Calculated properties

Formula	Symmetry	System	Theory	Remark	Result	experiment
Ti2ZnN	Cmcm	-	DFT (r2SCAN)	-	minimum anti-site pair energy 3.36 eV	-
Hf2(CN2)N2	P-3m1	gap: HSE06, wavelength: 589, thickness: 500	r²SCAN with independent particles and HSE06's gap, at 589 nm	-	n at 589 nm (for ħω < direct Eg) 2.47; optical birefringence at λ = 589 nm (provided ħω is below the direct bandgap) 0.386	-
MnP-type NiSi	Pnma	dilute Hf solute	DFT (r2SCAN)	-	enthalpy of solution of Hf 0.38 eV; enthalpy of dissolution per Hf atom at saturation 2.37 eV; Hf solute misfit volume ΔV 8.4 Å³	-
Mn8Si	Fmm2	(001) surface	DFT (r2SCAN)	-	adsorption energy E_ads of H at the r2SCAN level -0.57 eV; adsorption energy E_ads of O at the r2SCAN level -1.66 eV; E_ads(H) − E_ads(O) (r2SCAN) 1.09 eV	-
YTiSi	P4/nmm	-	r²SCAN+rVV10	-	ρ 4.45 g/cm³; E_compound − E_competing phases -32 meV/atom; cohesive energy 5.45 eV/atom; DOS at the Fermi level 0.40 per eV per atom	-
BiTa3O9	Pnma	-	DFT (r2SCAN)	-	r2SCAN-calculated ε_inf 5.70	-
SnS₃	P2₁/m, #11	-	r²SCAN+rVV10	-	ρ 3.66 g/cm³; E_compound − E_competing phases 182 meV/atom; cohesive energy 3.38 eV/atom	-
YPdAg₂	I4/mmm, #139	-	DFT (r2SCAN)	-	bulk modulus 101 GPa	-
Li₃DyPd₈Sn₄	P4/mmm, #123	(100) surface plane	DFT (r2SCAN)	-	surface energy per unit area 0.94 J/m^2	-
Ag₂ZnSiS₄	I4̄, #82	(123) surface plane	DFT (r2SCAN)	perhaps lowered by a distortion	surface energy per unit area 0.53 J/m^2	-
CrThSbO₆	P3̄1c, #163	neutral O monovacancy (V_{O})	r²SCAN+U	-	change in total supercell magnetisation on introducing a vacancy 0.00 μB	-
ZnInAsSe	R3m	P on Se's site	a hydrogen-like model (on r²SCAN+rVV10's band mass)	a hydrogen-like estimate	acceptor level above the VBM 0.04 eV; energy separation between the deepest defect level and the nearest band edge 0.04 eV	-
K₂MgSe₂	Ibam, #72	-	hybrid DFT (HSE06)	-	theoretical min. direct gap 3.66 eV; theoretical band gap with SOC 3.40 eV	-
ScIn₃S₆	I4₁/amd, #141	-	DD-RSH-CAM with spin-orbit coupling	-	theoretical difference between the lowest direct and fundamental band gaps (E_dir − Eg) in DD-RSH-CAM 0.08 eV	-
Zn(NH₃)CO₃	Pna2₁, #33	-	r²SCAN+rVV10	-	bulk modulus 25 GPa	-
Sr2GdRuO6	P21/c	-	DFT (r2SCAN)	-	cell volume per atom 13.9 Å3/atom	-
Y₃₁RhAg₃₂	Im3̄m, #229	-	DFT-LDA	-	ρ 7.49 g/cm³; E_compound − E_competing phases 25 meV/atom; DOS at the Fermi level 0.65 per eV per atom	-
L-Mg₂NF	-	-	DFT (r2SCAN)	-	cell volume per atom 10.9 Å3/atom	volume 11.00 Å³/atom (diffraction)
AuSbTe	C2/c, #15	-	DFT (r2SCAN)	-	shear modulus G 20 GPa; Young modulus 47 GPa	-
Ca2Cd3Se5	I-4m2	-	hybrid DFT (HSE06)	-	theoretical min. direct gap 2.31 eV	-
rock-salt YBi	Fm3̄m, #225	-	r²SCAN+rVV10	-	ρ 7.94 g/cm³; E_compound − E_competing phases -265 meV/atom; cohesive energy 4.59 eV/atom; DOS at the Fermi level 0.11 per eV per atom	-
FeCo6	I4/mmm	(110) surface	DFT (r2SCAN)	-	surface energy per unit area 2.51 J/m^2	-
HgCd₂Te₂Se	Cmc2₁, #36	-	r²SCAN+rVV10	-	ρ 6.46 g/cm³; E_compound − E_competing phases 35 meV/atom; cohesive energy 2.29 eV/atom	-
Rb24La7TiSb16O48	C2/m	-	DFT (r2SCAN)	the magnetic order is undecided	largest site-resolved magnetic moment 0.71 μB; magnetization 0.01 T	-